Calculated properties

Calculations on rubidium carbonate (P2$_{1}$/c) with B3LYP yield a computed least direct gap of 5.07 eV.

When Tl3TaS4 (I-43m) is measured, the band gap is 2.6 eV. Calculations on Tl3TaS4 (I-43m) (on the r2SCAN+rVV10 structure) with G0W0@r²SCAN yield a computed least direct gap of 3.67 eV.

Calculations on KCN (Pmmn) with DFT-PBE (remark: in the model cell's axes, which needn't be the real crystal's) yield an elastic constant C11 of 25.2 GPa, an elastic constant C12 of 4.4 GPa, an elastic constant C13 of 15.9 GPa, an elastic constant C33 of 36.0 GPa, an elastic constant C44 of 1.5 GPa and an elastic constant C66 of 4.7 GPa.

In experiments on Be2C (Fm-3m), the volume is 6.77 Å³/atom (diffraction). Calculations on Be2C (Fm-3m) with PET-OMATPES (a learned potential that was trained on r²SCAN), at its own relaxed structure and not DFT's yield a volume of 6.7 Å³ per atom.

Measurements on BeCl2 (Ibam) find a volume of 22.58 Å³/atom (diffraction). Calculations on α-beryllium chloride with DFT-PBE yield a volume of 29.8 Å³ per atom.

Measurements on KI (Fm-3m) find a zone-centre TO phonon of 101 cm⁻¹ (rock-salt, single crystal, from assignment of second-order Raman spectra). Calculations on KI (Fm-3m) with HSE06+D3 yield a TO phonon at Γ of 115 cm⁻¹.

As measured, RbI (Fm-3m) has a static permittivity of 4.94. With revPBE+D3, we obtain for rock-salt RbI (Fm-3m) a static dielectric constant of 5.1.

Calculations on CeCu2Si2 (I4/mmm) with DFT-r2SCAN (remark: in its own antiferromagnetic order) yield a magnetic moment of 0.00 μB per atom.